1. SrTl (Pm-3m, no. 221): DFT-r2SCAN volume 34 Å³ per atom; vs measured: volume = 32.58 Å³/atom (diffraction)
2. NaCl-type barium telluride, -1.5% uniaxial deformation along [110]: rSCAN volume 44 Å³ per atom; vs measured: unstrained BaTe (Fm-3m): volume = 42.62 Å³/atom (diffraction)
3. Co<sub>2</sub>HfSi<sub>2</sub> (I4/mmm, no. 139): DFT (LDA) volume 13 Å³ per atom
4. LaRu<sub>2</sub>P<sub>2</sub> (I4/mmm, no. 139): DFT-PBE volume 18 Å³ per atom
5. zinc-blende ZnSe (F-43m), -0.8% biaxial strain in the (001) plane: PBE+D3 volume 23 Å³ per atom; vs measured: unstrained ZnSe (F-43m): volume = 22.55 Å³/atom (diffraction)
6. rock-salt silver chloride, at a pressure of 6 GPa: DFT-PBEsol volume 19 Å³ per atom; vs measured: AgCl (Fm-3m) at ambient pressure: volume = 21.33 Å³/atom (diffraction)
7. Pt4Te3S (I-42m): DFT (LDA) volume 24 Å³ per atom
8. CaCuO<sub>2</sub> (P4/mmm, no. 123), +1% (100) biaxial strain: DFT-PBEsol volume 12 Å³ per atom
9. ringwoodite (magnesium orthosilicate), at a pressure of 7.5 GPa: DFT-PBEsol volume 9 Å³ per atom; vs measured: Mg2SiO4 (Fd-3m) at ambient pressure: volume = 9.36 Å³/atom (diffraction)
10. D022 titanium trialuminide, -1% uniaxial deformation along [110]: MACE-MPA-0 (machine-learned potential) volume 15 Å³ per atom
11. WMo<sub>2</sub> (I4/mmm, no. 139): DFT-PBEsol volume 15 Å³ per atom
12. rock-salt hafnium monoboride (Fm-3m, no. 225): WC volume 14 Å³ per atom